crystal, space group, case, method, result, lab value
rhombohedral Ti2W3, #166, -, SG4, lowest optical phonon frequency at Γ (imaginary shown as negative) 149.4 cm^-1, -
L12 Ni3Sn, Pm-3m, +1.5% biaxial strain in the (001) plane, HSE06, V/N 12.7 A^3/atom, unstrained Ni3Sn (Pm-3m): volume 13.03 Å³/atom (diffraction)
monoclinic CaPbS2, #12, -, PBEsol, transverse sound velocity vt of the polycrystalline aggregate 2.550 km s⁻¹; ΘD (elastic) 291.6 K, -
AgCuMgSnTe4, I-4, +1% uniaxial strain along [001], r2SCAN, cell length a 6.341 angstrom; c-axis lattice parameter 12.66 angstrom; crystallographic density Dx 5.382 g/cc; mean NN distance 2.663 angstrom; shortest Te nearest-neighbour distance 2.579 angstrom; maximum first-shell bond length around tellurium 2.821 angstrom, -
BaSr3SbBr5, Imm2, -0.8% biaxial strain in the (010) plane, DSH, calculated direct band gap 2.899 eV, -
tetragonal CaRuCoSi2, #119, -, MACE-MPA-0 (machine-learned potential), C44 59.99 GPa; ν_VRH 0.259; polycrystalline longitudinal sound velocity 5.965 km s⁻¹; transverse sound velocity vt of the polycrystalline aggregate 3.403 km s⁻¹; ΘD (elastic) 445.1 K, -
tetragonal CuInSiS4, #82, "+1% (001) biaxial strain, out-of-plane dimension fixed", r2SCAN, mean NN distance 2.215 angstrom; shortest Cu nearest-neighbour distance 2.314 angstrom; maximum first-shell bond length around copper 2.314 angstrom, -
tetragonal CuHg2GaTe4, #121, -, LDA, Voigt–Reuss–Hill shear modulus 19.84 GPa; VRH-averaged elastic modulus E 52.86 GPa; C11 67.97 GPa; C12 43.94 GPa; C13 44.71 GPa; C33 70.19 GPa, -
orthorhombic H5NBr2, #44, at p = 6 GPa, HSE06+D3, maximum first-shell bond length around bromine 2.013 angstrom; volume change -22.40 %, -
orthorhombic Gd2MnCo2, #71, -, r2SCAN, lowest optical phonon frequency at Γ (imaginary shown as negative) 96.72 cm^-1, -
cubic MgHfF6, #225, -, PET-MAD-S 1.6 (machine-learned potential), V/N 15.7 A^3/atom, -
orthorhombic Ca2Pd2Li, #71, -, PBEsol, compression modulus 55 GPa, -